NaBiF4(11-20) slab (No. 166), 6.0-Å-thick slab by HSE06@PBE => calculated smallest valence-to-conduction band gap at the same k-point 5.259 eV
HfSTe (No. 156) by LDA (remark: doubtful: it includes the strain energy of another functional's geometry) => formation energy -1.2 eV/atom
ordered WS0.5SeTe0.5 (No. 156), phosphorus replacing selenium (site 1 of 2), on 1 of 8 sublattice sites by r²SCAN+D3(BJ) => lattice parameter a 3.325 Å, cell length c 12.98 Å, ⟨d⟩ from the doped site to its 3 NNs 2.406 Å, change in cell volume per atom -1.099 %
zinc-blende GeC, gallium replacing germanium, on 1 of 16 sublattice sites by GFN1-xTB (tight binding) => calculated widest DOS gap near the Fermi level E_F 2.970 eV, calculated energy separation between the highest filled and lowest empty states 0.000 eV
TaWCo6 (P4/mmm), neutral Co vacancy (next to 8 Co and 4 Ta), under -3.6% of biaxial strain in the (001) plane, 32-atom cell by PBEsol => average outward displacement of the defect's nearest neighbors -0.025 Å, maximum host-atom displacement 0.102 Å
BaMgC2O6 (R-3m), (11-20) surface, 10.1 Å film by r2SCAN => surface energy γ 0.9 J m-2
In6Te3Se2S (No. 8), free-standing 2D crystal, 2-layer stack by HSE06 (remark: doubtful) => E_vac − E_CBM 4.0 eV
Fe2S3(0001) slab (No. 167), 9.1-Å-thick slab by PBEsol (remark: doubtful) => average nearest-neighbour interatomic distance 2.146 Å, slab thickness between the outermost nuclei 8.358 Å, shortest interatomic distance d_min 2.057 Å
ordered CdTe0.25Se0.75 (No. 215), neutral tellurium vacancy, 32-atom supercell, referenced to the pure elements by PBEsol (remark: doubtful) => E_form 2.5 eV
Sn3PbSe4 (No. 221), indium replacing tin, on 1 of 12 sublattice sites by LDA (remark: doubtful) => total spin moment m_s of the cell 0.001 μ_B, maximum atom-resolved spin moment 0.000 μ_B
ZrNi4Zn (No. 216), neutral zirconium vacancy, 24-atom supercell by LDA => DOS near E_F (about ±0.4 eV) 0.759 states/eV per atom
Ta2NbN3 (Amm2), (010) surface, 4.4 Å film by PBEsol => E_vac − E_F 4.1 eV
ordered Cu3Ta0.5Nb0.5Te4 (No. 111) by PBEsol => lattice parameter a 5.862 Å, cell length c 11.72 Å
HfGe2SiO8 (No. 65) by r2SCAN => calculated widest DOS gap near the Fermi level E_F 2.978 eV, calculated energy separation between the highest filled and lowest empty states 2.978 eV
NaAuO2 (C2/m), (100) surface, 11.9 Å film by LDA => calculated smallest valence-to-conduction band gap at the same k-point 1.203 eV
TaAs (I41md), (110) surface, 3.6 Å film by MACE-MPA-0+D3(BJ) (machine-learned potential) => surface energy γ 2.1 J m-2
ordered Hf0.5Zr0.25Ti0.25S2, free-standing 2D crystal by HSE06 => E_vac − E_CBM 5.2 eV
AuNiSb2 (No. 164) by optB88-vdW (remark: doubtful: it includes the strain energy of another functional's geometry) => formation energy 0.0 eV/atom
Ru(111) slab (No. 225), 8.7-Å-thick slab by MACE-MPA-0 (machine-learned potential) => surface energy γ 2.3 J m-2
GaAlAsBi (No. 160) by PBE+D4 (remark: doubtful: it includes the strain energy of another functional's geometry) => formation energy 0.0 eV/atom
rock-salt GaN (Fm-3m), neutral Ga vacancy, 32-atom cell by HSE06 => calculated widest DOS gap near the Fermi level E_F 0.934 eV, calculated energy separation between the highest filled and lowest empty states 0.000 eV, total spin moment m_s of the cell 2.999 μ_B, maximum atom-resolved spin moment 0.216 μ_B [measured: undoped GaN (wurtzite, P63mc): band gap = 3.4 eV (at Γ)]
dhcp Pd(10-10) slab, 9.5-Å-thick slab by PBEsol => surface energy γ 1.8 J m-2 [measured: Pd (fcc, Fm-3m): mean surface energy = 2.1 J/m²]
ordered Sn0.25Si0.75(100) slab (No. 31), H-passivated thin film, t = 8.1 Å by PET-OMAD-S (machine-learned potential) => surface energy referenced to the bulk and molecular H2 0.177 J m-2
CeLaTe6 (Amm2) by PBE+D3(BJ) => maximum atom-resolved spin moment 0.669 μ_B
collapsed tetragonal CaFe2As2 (I4/mmm), (101) surface, 7.3 Å film by PBE (remark: doubtful) => E_vac − E_F 4.6 eV [measured: CaFe2As2 (122-type iron arsenide, I4/mmm): work function = 2.7 eV ((001) face, photoemission spectroscopy)]
MnFe2Co (No. 65) by MEAM (force field) => bulk elastic modulus 178 GPa
ordered PtNiGe0.5Si0.5(11-20) slab (No. 156), 7.8-Å-thick slab by PBEsol => DOS near E_F (about ±0.2 eV) 0.596 states/eV per atom
NiCu(11-20) slab (No. 187), 6.2-Å-thick slab by PBE => surface energy γ 1.9 J m-2
Pb6SnSe7 (I4/mmm) by PBE => calculated energy separation between the highest filled and lowest empty states 0.176 eV
zinc-blende InSb (No. 216), neutral indium vacancy, supercell of 32 atoms, under indium-rich conditions by PBEsol => E_form 2.3 eV
RuCu2Al3 (No. 51) by WC => DOS near E_F (about ±0.4 eV) 0.306 states/eV per atom
MoSSe (No. 187), arsenic replacing selenium, on 1 of 8 sublattice sites by r²SCAN+D3(BJ) => lattice parameter a 3.232 Å, cell length c 12.64 Å, ⟨d⟩ from the doped site to its 3 NNs 2.528 Å, change in cell volume per atom -0.369 %